{"compound": "hexagonal strontium rhodium arsenide (SrRh6As4)", "space_group": "P-6m2", "method": "DFT (r2SCAN)", "density of states within about 0.4 eV of the Fermi energy [states/eV per atom]": 0.457}
{"compound": "WC-type molybdenum mononitride", "system": "Zn atom occupying a Mo lattice site, 3.7% Zn substitution", "method": "DFT (LDA)", "density of states within about 0.4 eV of the Fermi energy [states/eV per atom]": 0.522}
{"compound": "monoclinic cobalt antimony sulfide", "space_group": "P21/c", "method": "revTPSS", "remark": "doubtful: the average over energy may be far from the value at the Fermi level itself, and can even change the other way", "density of states within about 0.4 eV of the Fermi energy [states/eV per atom]": 0.249}
{"compound": "La2Rh4CuSn3", "space_group": "P-4m2", "system": "neutral Sn interstitial, 30-atom cell", "method": "DFT-PBEsol", "density of states within about 0.4 eV of the Fermi energy [states/eV per atom]": 0.556}
{"compound": "rhombohedral tantalum cobalt nickel silicide (TaCoNiSi3)", "space_group": "R3m", "system": "Mn atom occupying a Co lattice site, 1 in every 4 substituted", "method": "DFT-PBEsol", "density of states within about 0.4 eV of the Fermi energy [states/eV per atom]": 0.305}
{"compound": "tetragonal intermetallic Sc5CuZn4", "space_group": "P4/mmm", "system": "neutral Sc monovacancy (site 3 of 3), cell size N_atoms = 40", "method": "DFT (r2SCAN)", "density of states within about 0.4 eV of the Fermi energy [states/eV per atom]": 0.716}
{"compound": "HfZr3Pd4Ge4", "space_group": "Cm", "method": "DFT-PBEsol", "density of states within about 0.4 eV of the Fermi energy [states/eV per atom]": 0.288, "mixing enthalpy with respect to P63mc ZrPdGe and P63mc HfPdGe [meV per atom]": -0.640}
{"compound": "monoclinic intermetallic SrAg6Zn6", "space_group": "C2/m", "system": "Al atom occupying a Zn lattice site (site 1 of 2), 1 in every 12 substituted", "method": "HISS", "density of states within about 0.4 eV of the Fermi energy [states/eV per atom]": 0.262}
{"compound": "tetragonal intermetallic Ti2NbZn", "space_group": "P4/mmm", "system": "Ta atom occupying a Nb lattice site, 1 in every 8 substituted", "method": "hybrid DFT (HSE06)", "density of states within about 0.4 eV of the Fermi energy [states/eV per atom]": 0.698}
{"compound": "monoclinic zirconium titanium molybdenum carbide (Zr2TiMoC4)", "space_group": "C2/m", "system": "neutral Ti monovacancy, cell size N_atoms = 32", "method": "HISS", "density of states within about 0.4 eV of the Fermi energy [states/eV per atom]": 0.165}
{"compound": "cubic Laves phase TiCo2", "system": "Ag atom occupying a Co lattice site, 1 in every 16 substituted", "method": "LDA+SOC", "density of states within about 0.4 eV of the Fermi energy [states/eV per atom]": 1.441}
{"compound": "triclinic intermetallic Nb2Ru3Ni3Al4", "space_group": "P1", "system": "neutral Al monovacancy (next to 5 Al, 1 Nb, 4 Ni and 4 Ru), cell size N_atoms = 36", "method": "optPBE-vdW", "density of states within about 0.4 eV of the Fermi energy [states/eV per atom]": 0.544}
{"compound": "RhPt9Ni2", "space_group": "P4/mmm", "system": "Cu substituting for Ni, 1 in 8", "method": "DFT (r2SCAN)", "density of states within about 0.4 eV of the Fermi energy [states/eV per atom]": 1.173, "spin polarization near the Fermi level [%]": -28.25, "total spin moment per cell [μB]": 20.77, "largest local spin magnetic moment μ_spin [μB]": 1.090}
{"compound": "tetragonal intermetallic Ni3CuAl2", "space_group": "P4/mmm", "system": "neutral Ni monovacancy (next to 8 Al and 6 Ni), cell size N_atoms = 24", "method": "BLYP", "remark": "doubtful: the average over energy may be far from the value at the Fermi level itself, and can even change the other way", "density of states within about 0.4 eV of the Fermi energy [states/eV per atom]": 0.452}
{"compound": "L12 Fe3Ga", "experiment": "Fe3Ga (Fm-3m): ordered moment = 2.5 μB (for Fe)", "method": "BEEF-vdW", "density of states within about 0.4 eV of the Fermi energy [states/eV per atom]": 0.603, "spin polarization near the Fermi level [%]": -44.09, "largest local spin magnetic moment μ_spin [μB]": 2.399}
{"compound": "monoclinic intermetallic WCu4", "space_group": "Pm", "system": "neutral Cu-on-W antisite defect (14-fold site), cell size N_atoms = 30", "method": "BEEF-vdW", "density of states within about 0.4 eV of the Fermi energy [states/eV per atom]": 0.536}
{"compound": "tetragonal intermetallic NiZnAl4", "space_group": "I41/amd", "method": "DFT-PBEsol", "density of states within about 0.4 eV of the Fermi energy [states/eV per atom]": 0.304, "Hill shear modulus [GPa]": 53.53, "Hill-averaged Young's modulus [GPa]": 136.1, "second-order elastic constant C11 [GPa]": 146.9, "second-order elastic constant C12 [GPa]": 76.09, "second-order elastic constant C13 [GPa]": 69.64}
{"compound": "Fe2PtPdSi2", "space_group": "P4mm", "method": "hybrid DFT (HSE06)", "density of states within about 0.4 eV of the Fermi energy [states/eV per atom]": 0.307, "spin polarization near the Fermi level [%]": -22.22, "largest local spin magnetic moment μ_spin [μB]": 2.618}
{"compound": "rhombohedral gold tin antimonide (AuSn2Sb)", "space_group": "R-3m", "system": "neutral interstitial H atom, cell size N_atoms = 28", "method": "r²SCAN+SOC", "density of states within about 0.4 eV of the Fermi energy [states/eV per atom]": 0.398}
{"compound": "β-Cr2N", "space_group": "P-31m", "method": "HISS+SOC", "density of states within about 0.4 eV of the Fermi energy [states/eV per atom]": 0.286}
{"compound": "orthorhombic intermetallic CrMoFe", "space_group": "Cmmm", "method": "r²SCAN+SOC", "remark": "doubtful", "density of states within about 0.4 eV of the Fermi energy [states/eV per atom]": 0.641, "largest local spin magnetic moment μ_spin [μB]": 2.742, "largest magnitude of the atomic orbital moment μ_L [μB]": 0.049}
{"compound": "Nb2CrPt9", "space_group": "P4/mmm", "system": "neutral Nb vacancy, 24-atom cell", "method": "DFT-PBEsol", "density of states within about 0.4 eV of the Fermi energy [states/eV per atom]": 0.809, "spin polarization near the Fermi level [%]": 37.74, "total spin moment per cell [μB]": 6.059, "largest local spin magnetic moment μ_spin [μB]": 3.147}
{"compound": "rhombohedral intermetallic Nb2Cr3Al", "space_group": "R-3m", "system": "neutral Nb-on-Cr antisite defect, cell size N_atoms = 24", "method": "SCAN", "density of states within about 0.4 eV of the Fermi energy [states/eV per atom]": 0.598}
{"compound": "CoRuPt2Ni6Al6", "space_group": "Imm2", "method": "DFT (LDA)", "density of states within about 0.4 eV of the Fermi energy [states/eV per atom]": 0.641}